Simulation summary

Crystal  Space group  Case  Functional  Remark  Result  experimental value
trigonal Sn3S4Te2  P3m1  -  DFT (LDA)  -  D(E) averaged from about 0.2 eV below to about 0.2 eV above E_F 0.290 states/eV per atom  -
tetragonal CuInSb  I4mm  -  HSE03  -  D(E) averaged from about 0.2 eV below to about 0.2 eV above E_F 0.336 states/eV per atom  -
orthorhombic PbSr2RhO5  Immm  -  DFT-PBEsol  doubtful: the average over energy may be far from the value at the Fermi level itself, and can even change the other way  D(E) averaged from about 0.2 eV below to about 0.2 eV above E_F 0.381 states/eV per atom  -
tetragonal TaNbPt3  P4mm  -  r2SCAN+rVV10  -  D(E) averaged from about 0.2 eV below to about 0.2 eV above E_F 0.501 states/eV per atom  -
tetragonal Ta3Pd2  I4/mmm  -  AM05  -  D(E) averaged from about 0.2 eV below to about 0.2 eV above E_F 0.680 states/eV per atom  -
orthorhombic Zr3C4  Immm  on the lattice of Zr3B4  SOGGA11  -  D(E) averaged from about 0.2 eV below to about 0.2 eV above E_F 0.327 states/eV per atom  -
orthorhombic V4CuNi3  Fmm2  -1.5% biaxial strain in the (001) plane  DFT-r2SCAN  -  D(E) averaged from about 0.2 eV below to about 0.2 eV above E_F 1.041 states/eV per atom; strain energy E_s 6.299 meV/atom; average in-plane stress (tensile positive) -5.737 GPa  -
rhombohedral Ba4Zn2Al  R-3m  -  DFT-r2SCAN  -  D(E) averaged from about 0.2 eV below to about 0.2 eV above E_F 0.857 states/eV per atom  -
Mo2Cu3Ni3  P-6m2  +1.2% shear strain between [0001] and [11-20]  DFT-r2SCAN  -  D(E) averaged from about 0.2 eV below to about 0.2 eV above E_F 1.242 states/eV per atom; strain energy E_s 0.398 meV/atom; shear stress 0.861 GPa  -
orthorhombic Pt3Fe2Co  Pmm2  -  WC  -  D(E) averaged from about 0.2 eV below to about 0.2 eV above E_F 0.877 states/eV per atom; near-E_F spin polarization -60.36 %; largest atomic spin magnetic moment 2.810 μB  -
MnGe  P213  -  HSE12s  -  D(E) averaged from about 0.2 eV below to about 0.2 eV above E_F 0.470 states/eV per atom; near-E_F spin polarization -40.96 %; largest atomic spin magnetic moment 3.584 μB  ordered moment = 1.83 μB (B20 cubic, for Mn, 10 K, neutron powder diffraction)
cubic PuBi  Fm-3m  -  DFT-PBEsol  doubtful  D(E) averaged from about 0.2 eV below to about 0.2 eV above E_F 4.454 states/eV per atom  -
tetragonal Sc5HfAg4  P4/mmm  -  vdW-DF-cx  -  D(E) averaged from about 0.2 eV below to about 0.2 eV above E_F 0.988 states/eV per atom  -
TaTi3Si2  Fmm2  -  DFT-HSE06  -  D(E) averaged from about 0.2 eV below to about 0.2 eV above E_F 0.383 states/eV per atom  -
trigonal NbPt2SSe5  P3m1  at 2 GPa  HSE06+D3(BJ)  -  D(E) averaged from about 0.2 eV below to about 0.2 eV above E_F 0.212 states/eV per atom  -
rhombohedral In2Al3N3P2  R3m  -  MS0  -  D(E) averaged from about 0.2 eV below to about 0.2 eV above E_F 0.066 states/eV per atom  -